Computed values

When Co3Au7 in C2/m is calculated with PBEsol+DMFT, the largest screened d-shell local moment in the paramagnetic phase is 1.834 Bohr magnetons and the largest instantaneous d-shell magnetic moment is 1.938 Bohr magnetons.

When ScInTe2 in P-3m1 is calculated with HSE06, the calculated E_gap is 0.00 eV.

When Lu2S3 in R-3m (+1% (0001) biaxial strain) is calculated with r2SCAN+D3(BJ), the reciprocal of the direction-averaged inverse hole effective mass is 0.811 m0, the total energy per atom referenced to zero strain is 1.615 meV atom⁻¹ and the mean in-plane stress (negative in compression) is 1.307 GPa.

When SrGa2 in P6/mmm ([1-100] axis strained uniaxially by +4.5%) is calculated with r²SCAN, the mean transverse strain ε_trans is -0.751 %.

We ran SOGGA11 on Co2PtNi in P4/mmm and found that its volume per atom is 12.6 A^3/atom.

When C8H12O4 in P-1 is calculated with rVV10, the Hill shear modulus is 10.46 GPa, the VRH-averaged elastic modulus E is 26.64 GPa and the Poisson's ratio (Voigt–Reuss–Hill average) is 0.274.

When tetragonal TiIr ([110] axis strained uniaxially by +0.8%) is calculated with HSE06, the calculated E_gap is 0.00 eV. In experiments on unstrained TiIr (phase not stated), the band gap is 0 eV (a metal, no gap).

When TiMo2Al2 in P4/mbm (-2.4% (110) biaxial strain) is calculated with HSE06, the N(E) within ~0.2 eV of EF is 0.173 states/eV per atom, the total energy per atom referenced to zero strain is 23.34 meV atom⁻¹ and the mean in-plane stress (negative in compression) is -10.51 GPa.

We ran mBEEF on γ-MnS in P63mc (at a pressure of 2 GPa) (remark: not the ground state) and found that its magnetization M is 2.50 Bohr magnetons per atom.

When perovskite KTaO3 (+1% biaxial strain in (110), no Poisson relaxation) is calculated with r²SCAN, the calculated minimum vertical band gap is 3.152 eV. Experimentally, unstrained KTaO3 (Pm-3m) has a smallest direct gap of 4.15 eV (295 K, spectroscopic ellipsometry).

When Pb2Al2O5 in Immm is calculated with LDA, the me* is 0.74 m0.

When BeCd6S7 in R3 is calculated with HSE06, the ΔHf is -0.78 eV atom⁻¹.

We ran PET-MAD-S 1.6+D3(BJ) (machine-learned potential) on AgCd2GaS4 in I-42m and found that its lowest zone-center optical phonon frequency (negative if imaginary) is 40.64 cm-1.

When Ge3Si3C4 in Imm2 (applied [010]–[100] shear of +0.75%) is calculated with PBEsol, the N(E) within ~0.2 eV of EF is 0.138 states/eV per atom, the total energy per atom referenced to zero strain is 0.150 meV atom⁻¹ and the shear stress is 0.509 GPa.

We ran PET-MAD-S 1.6 (machine-learned potential) on Y4PtGa3 in Imm2 and found that its ΔHf is -0.92 eV atom⁻¹.

When Sr2CaMgCl8 in Cmmm (+2% (100) biaxial strain) is calculated with HSE06, the volume per atom is 30.2 A^3/atom.

We ran r2SCAN+D3(BJ)-ATM on C4H12F4O2Se2Sn2 in P-1 (at a pressure of 0.5 GPa) and found that its volume per atom is 11.5 A^3/atom.

We ran LDA on Bi2OS2 in P4/nmm and found that its calculated minimum vertical band gap is 0.768 eV. In the lab, it shows an optical gap of 0.99 eV (from a Tauc plot that assumes a direct transition, at an unstated temperature, by diffuse reflectance, on a powder).

We ran PET-OMat-S (machine-learned potential) on Cr2ZnN in P63/mmc (remark: doubtful: it relaxed to a cell whose proportions differ from the given one's by over 8%) and found that its Hill shear modulus is 76.84 GPa, its VRH-averaged elastic modulus E is 192.4 GPa, its elastic modulus C11 is 223.2 GPa, its elastic modulus C12 is 51.67 GPa, its elastic modulus C13 is 101.8 GPa and its elastic modulus C33 is 214.0 GPa.

We ran MACE-MPA-0 (machine-learned potential) on Cu2CoGaSe4 in I-42m (remark: without LO-TO splitting) and found that its highest optical phonon frequency at Γ is 220 cm-1.

When ZrFeRhGa in F-43m is calculated with HSE06 (remark: doubtful), the calculated minimum vertical band gap is 0.879 eV.

When CoPd4Ni2Cu in P4mm (-1% (001) biaxial strain) is calculated with PBEsol+DMFT, the largest screened d-shell local moment in the paramagnetic phase is 1.841 Bohr magnetons and the largest instantaneous d-shell magnetic moment is 1.976 Bohr magnetons.

We ran HSE06 on AgInSnTe4 in I-4 and found that its me* is 0.13 m0.

We ran LDA on CdMnTe2 in Cm and found that its maximum site-projected spin moment is 4.108 Bohr magnetons.

We ran PBEsol on BeLi2GeSe4 in Ama2 and found that its volume per atom is 21.8 A^3/atom.

When HfTa2AlC4 in P1 (P1 order with 50% unlike pairs) is calculated with r²SCAN, the ΔHf is -0.62 eV atom⁻¹.

We ran vdW-DF-C09 on Hf2TiPd2Ni2Sb4 in Pm (at a pressure of 8 GPa) and found that its N(E) within ~0.4 eV of EF is 0.392 states/eV per atom.

We ran PET-OMat-S (machine-learned potential) on IrCo3Ni in Imm2 (+1% (010) biaxial strain) and found that its volume per atom is 11.8 A^3/atom.

When Ba3Sc2Cu2O5S2 in I4/mmm (-1% (110) biaxial strain) is calculated with HSE06, the calculated E_gap is 2.96 eV. Measurements on unstrained Ba3Sc2Cu2O5S2 (I4/mmm) find a band gap of 3.27 eV (powder, diffuse reflectance).

We ran HSE06 on CaCuP in Amm2 and found that its ΔHf is -0.91 eV atom⁻¹.

We ran HSE06 on V3Co4Ge2Si2 in Immm and found that its N(E) within ~0.4 eV of EF is 0.444 states/eV per atom.

When PbGe2Si5 in Pmm2 ([001] axis strained uniaxially by +1.2%) is calculated with PBEsol, the volume per atom is 22.8 A^3/atom.